W3Al5 (space group Pmmm) / LAK / D(E) averaged from about 0.2 eV below to about 0.2 eV above EF 0.450 states/eV per atom
Hg (space group P6/mmm), -1.6% uniaxial strain along [0001] / PBE+D3 / atomic volume 28.1 Å^3/atom [lab value: unstrained Hg (P21/c): volume 45.13 Å³/atom (diffraction)]
NiCuAl2 (space group P4/mmm) / PBE+D2 (remark: doubtful: it includes the strain energy of another functional's geometry) / formation energy from the elements -0.44 eV per atom
Eu2WB2 (space group P4_2/mnm) / PBE+U / highest spin moment of any atom 6.740 μB
Cd3ZnS4 (space group Cm) / DFT (PBE) / calculated bandgap energy 1.21 eV
AuBiS4 (space group P2/m) / DFT (PBEsol) / atomic volume 22.8 Å^3/atom
Sn2GeSi (space group Pmm2), +1% biaxial strain in the (001) plane / DFT (PBEsol) / calculated bandgap energy 0.00 eV
tetragonal tin monoxide, -2.25% biaxial strain parallel to (001), zero out-of-plane strain / PBE+D3(BJ) / D(E) averaged from about 0.2 eV below to about 0.2 eV above EF 0.071 states/eV per atom / E(ε) − E(0) 10.25 meV atom⁻¹ / mean in-plane stress (negative in compression) -4.275 GPa
zinc blende aluminum phosphide (space group F-43m), -0.5% (110) biaxial strain / DFT (PBEsol) / static dielectric constant κ 10.5 [lab value: unstrained AlP (zincblende, F-43m): static permittivity 9.8]
SnGe3O8 (space group Cmmm), -1.2% uniaxial deformation along [010] / PBE+D3 / CBM effective mass 0.21 m_0
VSnS3Se (space group P21/m), -1.5% uniaxial strain along [001] / PBE+D3(BJ) / a-axis length 6.389 Å / length of lattice vector b 3.481 Å / cell length c 10.90 Å / theoretical density 4.726 g/cm3 / mean distance to the closest neighbouring atom 2.434 Å / shortest Sn–X distance (X in the first shell) 2.542 Å
IrNiSi4 (space group R-3m) / MACE-MPA-0 (machine-learned potential) / formation energy from the elements -0.42 eV per atom